Ni₃PdTi₂HfP₄ (Pm, #6) (on the lattice of HfTi2PdNi3As4) was studied in MACE-MPA-0 (machine-learned potential), where its B0 equals 88 GPa. Si₂C₃ (C2/m, #12) (+2% uniaxial strain along [100]) was studied in WC, where its computed minimum vertical band gap equals 1.663 eV. Within PBEsol+SOC, Sn₂MnO₂Cl₂ (C2/m, #12) (spins up-up-down) is found to have a maximum site-projected spin moment of 4.363 μ_B, a maximum absolute site-resolved orbital moment m_orb of 0.002 μ_B and an energy relative to the ferromagnetically initialized state of -19.42 meV per Mn atom. Within PET-OMAD-S (machine-learned potential), Zr₆SiAs₂ (P6̄2m, #189) is found to have a B0 of 121 GPa. ZrN₂O₆F₂ (P3̄m1, #164) was studied in r2SCAN+D3(BJ) (remark: doubtful), where its directionally averaged hole effective mass (harmonic mean) equals 2.528 m0. Within GGA-PBEsol, NaCsFrSb (P3̄m1, #164) is found to have a lowest optical-branch frequency at the BZ center (negative for an imaginary mode) of 29.48 cm⁻¹. Fe₇Nb₂ (Fmmm, #69) was studied in OFR2, where its total magnetic moment per atom equals 1.37 μ_B/atom. Within GGA-PBEsol, MnPt₄Al₅ (P4/mmm, #123) is found to have a heat of formation of -0.79 eV/atom. Within GGA-PBEsol, MnCaF₆ (Fm3̄m, #225) is found to have a maximum site-projected spin moment of 2.670 μ_B. Within AM05, Mn₂La₂CGe₂ (C2/m, #12) (remark: doubtful: the average over energy may be far from the value at the Fermi level itself, and can even change the other way) is found to have a mean density of states in a window of roughly ±0.2 eV centred on EF of 0.930 states/eV per atom. Experiment gives unstrained BeO (P63mc) a band gap of 10.4 eV. Within GLLB-SC, beta-beryllia (-3% uniaxial strain along [100]) is found to have a computed minimum vertical band gap of 11.07 eV. A sheet of Hf₃TeSeS₄ was studied in HSE06@PBE, where its E_vac − E_CBM equals 4.57 eV. Within r²SCAN, Ga₈Co₄Mg₄CaSr₂Ba (I4/mmm, #139) is found to have a length of lattice vector a of 6.553 Å, a c-axis lattice parameter of 19.11 Å, a density of 5.033 g cm⁻³ and an avg. NN distance rNN of 2.525 Å. Within HSEsol, Cu₅PtCo (R3m, #160) is found to have a computed band gap of 0.00 eV. Al₃Co₂Ni (I4/mmm, #139) was studied in DFT-LDA, where its mean density of states in a window of roughly ±0.4 eV centred on EF equals 0.566 states/eV per atom and its maximum site-projected spin moment equals 0.000 μ_B. Hg3SnSe2Te2 (P4/mmm) (on the lattice of Pb3SnSe2Te2) was studied in r²SCAN, where its avg. NN distance rNN equals 3.082 Å and its mean distance between the mercury site and the 6 closest atoms equals 3.191 Å. Within GGA-PBEsol, NiRhMo₂ (P4/mmm, #123) is found to have a B0 of 278 GPa. Within HSE, LaO2 (Fm-3m) (remark: doubtful: the cell is unstable against strain in DFT) is found to have an elastic stiffness coefficient c11 of -164.2 GPa, an elastic stiffness coefficient c12 of 299.5 GPa and an elastic stiffness coefficient c44 of 51.71 GPa. PtZr₂S₂Se₄ (P3m1, #156) was studied in MS-PBEl (remark: doubtful: it includes the strain energy of another functional's geometry), where its heat of formation equals -1.04 eV/atom. carbon diselenide (Cmce, #64) was studied in r2SCAN+rVV10, where its heat of formation equals 0.68 eV/atom. Ti₂Al₂O₇ (C2/c, #15) (+2.25% uniaxial strain along [001]) was studied in rev-vdW-DF2, where its computed minimum vertical band gap equals 3.780 eV. nitrogen dioxide (P1̄, #2) (at 3 GPa) was studied in HSE06+D3 (remark: doubtful), where its directionally averaged hole effective mass (harmonic mean) equals 1.381 m0. Experiment gives ZnFe2O4 (Fd-3m) a volume of 10.74 Å³/atom (diffraction). Within r²SCAN, ZFO (Imma, #74) is found to have a volume of 10.5 Å³ per atom. Mg₂CaS₃ (C2/m, #12) was studied in PET-OMAD-S (machine-learned potential), where its B0 equals 68 GPa.